According to MN15-L, Cr2TaBC (Pmc21, No. 26) (on the lattice of TaMo2BC) has a total magnetic moment per atom of 0.66 μB/atom.
According to PBEsol, Ba2ZnO3 (P-3m1) (remark: doubtful: the cell is unstable against strain in DFT) has a second-order elastic constant C11 of 48.45 GPa, a second-order elastic constant C12 of 151.9 GPa, a second-order elastic constant C13 of 69.50 GPa, a second-order elastic constant C33 of 162.8 GPa and a second-order elastic constant C44 of 32.12 GPa.
According to PET-OMat-S (machine-learned potential), Rh3Co3Ti2 (R-3m, No. 166) (remark: without LO-TO splitting) has a highest-frequency Γ mode without LO–TO splitting of 291 cm⁻¹.
As measured, PbCO3 (Pnma) has a volume of 13.54 Å³/atom (diffraction). According to vdW-DF-cx, PbCO3 (R32, No. 155) has a cell volume per atom of 15.1 Å3/atom.
At the HSE06 level, TiSnBa2O6 (Fm-3m, No. 225) shows a theoretical bandgap of 4.45 eV.
Experimentally, unstrained FeB (Pnma) has an ordered moment of 1.1 μB (for Fe, 4 K, magnetisation). At the r2SCAN-L level, FeB (Cmcm, No. 63) (+1.5% uniaxial strain along [010]) shows a density of states N(E) averaged over approximately E_F ± 0.2 eV of 0.695 states/eV per atom, a Fermi-surface average of v_F of 3.045 10⁵ m/s, a near-E_F spin polarization of -42.95 % and a largest local magnetic moment (spin contribution) of 1.536 Bohr magnetons.
According to rVV10, BiSc2SbSe6 (Cm, No. 8) (+4.5% shear strain between [001] and [010]) has an electron effective mass m* of 0.40 m₀.
At the GFN1-xTB (tight binding) level, W7Al (P4/mmm, No. 123) shows a wavenumber of the lowest-lying optical phonon at the Brillouin zone centre (negative if imaginary) of 58.28 cm⁻¹.
At the HSE06+BSE level, Li4CdN2 (C2/m) (+2.4% biaxial strain in the (0001) plane) shows a median ħω of optical transitions of 4.213 eV.
At the BEEF-vdW level, Cu5RhPt4 (C2/m, No. 12) shows a density of states N(E) averaged over approximately E_F ± 0.2 eV of 0.878 states/eV per atom.
According to r2SCAN, CaBaPBr (R-3m, No. 166) (remark: doubtful) has a directionally averaged hole effective mass (harmonic mean) of 7.704 m₀.
At the PBEsol level, Ta2Nb4FeIr (Pm) (on the lattice of Ta2V4FeIr) shows a theoretical bandgap of 0.00 eV.
At the HSE12 level, Cu2CrSe4 (Fmm2) shows a theoretical bandgap of 1.14 eV.
At the SevenNet-l3i5 (machine-learned potential) level, Cu4Co8Nb3Hf (Pm-3m, No. 221) shows a cell volume per atom of 12.7 Å3/atom.
According to HSE06+D3(BJ), C2N2O6S2 (C2/c, No. 15) (at 4.5 GPa) has a theoretical minimum direct band gap of 5.305 eV.
According to PBEsol, Cu2Zn2F7 (C2/m) has an average distance from the Cu site to its 6 nearest neighbors of 2.154 Å.